compound & symmetry & case & method & remark & result & experiment \\
\hline
CoNiZn & P-3m1, trigonal & - & DFT-r2SCAN & - & cell volume per atom 12 Å^3/atom & - \\
CsGaS2-mC16 & C2/c & - & r2SCAN+rVV10 & - & crystal density 3.67 g/cm³; E_hull (compound itself excluded from the hull) 26 meV atom⁻¹; energy of cohesion 3.75 eV atom⁻¹ & - \\
Na4LiCu5O6F2 & P21/m, monoclinic & - & DFT-r2SCAN & - & highest zone-centre vibrational wavenumber excluding the longitudinal-optical (LO) shift 614 1/cm & - \\
PaV2Si2C & P4/mmm & (102) surface & DFT-PBEsol & - & work function 3.8 eV & - \\
LiSbO3 & R3c & - & DFT-HSE06 & - & calculated lowest direct bandgap 3.89 eV; calculated E_g (with SOC) 3.78 eV & - \\
18H-silicon carbide & - & - & HSE06+D3 & - & E_f -0.4 eV atom⁻¹ & SiC (cubic, beta, F-43m): formation enthalpy = -65.3 kJ/mol (298.15 K) \\
Ba7ThTa15MoO48 & P3, trigonal & - & DFT-r2SCAN & - & cell volume per atom 15 Å^3/atom & - \\
MgZn2O3 & P63mc, hexagonal & - & DFT-r2SCAN & - & crystal density 4.76 g/cm³; E_hull (compound itself excluded from the hull) 36 meV atom⁻¹; energy of cohesion 4.24 eV atom⁻¹ & - \\
ThAgAsO & R-3m, rhombohedral & - & DFT-r2SCAN & - & calculated energy gap 1.0 eV & - \\
Ta6Ni16Ge7C & Fm-3m, cubic & - & DFT-r2SCAN & - & crystal density 11.60 g/cm³; energy of cohesion 5.67 eV atom⁻¹; N(E_F) 0.57 per eV per atom & - \\
Cs4KBiTaO3 & Cmc21 & - & r2SCAN+rVV10 & - & cell volume per atom 38 Å^3/atom & - \\
(01-15) Li2BaMg2Si2 surface & R-3m, rhombohedral & - & r2SCAN+rVV10 & - & surface energy σ 0.8 J m-2 & - \\
Hg3Cd4O6(OH)Cl & P2/m, monoclinic & - & r2SCAN+rVV10 & - & cell volume per atom 15 Å^3/atom & - \\
bismuth scandate & R3c, rhombohedral & neutral Bi monovacancy, Bi-rich & DFT-r2SCAN & - & E_f 5.5 eV & - \\
indium selenide chloride & P21/c, monoclinic & - & r2SCAN+rVV10 & - & crystal density 4.79 g/cm³; E_hull (compound itself excluded from the hull) -21 meV atom⁻¹; energy of cohesion 3.26 eV atom⁻¹ & InSeCl (CdCl2 type, R-3m): density = 4.52 g/cm³ (experimental density, not X-ray) \\
NaSc8TaW3C9F6 & Cm, monoclinic & - & DFT-r2SCAN & - & E_f -1.7 eV atom⁻¹ & - \\
Tm6YP3S6 & P-31m & (2-1-12) surface, against: TiO2 & DFT-r2SCAN & 4f levels left out & E_vac − E_VBM (semilocal DFT) 4.82 eV; EA (semi-local DFT) 4.04 eV & - \\
Zr2W3Re & R-3m, rhombohedral & - & DFT (LDA) & - & cell volume per atom 18 Å^3/atom & - \\
YInAs & P4/nmm, tetragonal & - & DFT-r2SCAN & - & crystal density 6.26 g/cm³; E_hull (compound itself excluded from the hull) 206 meV atom⁻¹; energy of cohesion 4.14 eV atom⁻¹; N(E_F) 0.29 per eV per atom & - \\
Ti30WMo6N39 & P-31m & rich: N & DFT-r2SCAN & - & surface energy of the most stable facet and termination in the N-rich limit 1.75 J m-2; work function Φ for the most stable facet and termination at the N-rich limit 7.13 eV & - \\
CCTO & Im-3, cubic & - & DFT-r2SCAN & - & calculated energy gap 1.2 eV & band gap = 2.0 eV (photocatalyst sample) \\
ZrAs & Cmcm & - & DFT-r2SCAN & - & cell volume per atom 20 Å^3/atom & ZrAs (P63/mmc): volume = 20.16 Å³/atom (diffraction) \\
(01-15) CsLa2YTe4 surface & R-3m, rhombohedral & - & r2SCAN+rVV10 & - & work function 2.7 eV & - \\
LuSc22MoSe24S24 & P1, triclinic & - & HSEsol & the magnetic order is undecided & largest local moment 1.90 μB; volume magnetization μ_0M 0.02 T & - \\
Cu6Cd6Al5SnS18 & Pm, monoclinic & NM calculation & r2SCANh & - & calculated energy gap 0.7 eV & - \\
MgBeAl4Si2N8 & Pm, monoclinic & Na interstitial & the study of a defect (r2SCAN, against HSE06's band edges) & - & defect formation energy at mid-gap under the most favorable growth conditions 4.35 eV; Na_i formation energy (E_F at midgap, elemental Na reference) 4.35 eV & - \\
Na6(BO4)(BO3) & P21 & (012) surface & DFT-r2SCAN & may be polar & surface energy σ 0.6 J m-2 & - \\
BaLu2Te4 & Pnma, orthorhombic & - & r2SCAN+rVV10 & - & rigidity modulus 26 GPa; Young modulus 65 GPa & - \\
BaBiO2(NO3) & Cm, monoclinic & (010) facet & DFT-r2SCAN & perhaps lowered by a distortion & surface energy σ 1.1 J m-2 & - \\
(011) Ni3AuN surface & Cmcm, orthorhombic & NM calculation & DFT-r2SCAN & - & work function 4.8 eV & - \\
SmIr3B & Cm, monoclinic & - & DFT-PBEsol & 4f moments left out & total magnetic moment per atom 0.0 Bohr magnetons per atom & - \\
RbPt2Ge2 & Fmmm, orthorhombic & - & DFT-r2SCAN & - & crystal density 8.32 g/cm³; E_hull (compound itself excluded from the hull) 15 meV atom⁻¹; energy of cohesion 4.47 eV atom⁻¹; N(E_F) 0.23 per eV per atom & - \\